Computed values

| compound | symmetry | case | theory | remark | net magnetic moment μ [μB per atom] | experiment |
|---|---|---|---|---|---|---|
| Co5Ir | Cmmm, no. 65 | [100] axis strained by -3%, remaining dimensions unchanged | DFT (PBEsol) | - | 1.23 | - |
| MnSnCl6 | R3 | +3% biaxial strain in the (0001) plane, other dimensions held | r2SCAN meta-GGA | - | 0.62 | - |
| MgNiFe4O8 | R3m | +3.38% shear strain between [11-20] and [0001] | DFT (PBE) | doubtful | 0.84 | MgNiFe4O8 (alloy, Fd-3m): saturation moment per atom 0.2132 μB (nanostructure, 5 K, SQUID saturation magnetization) |
| SnMn2CdO6 | R3, no. 146 | - | AM05 | - | 0.80 | - |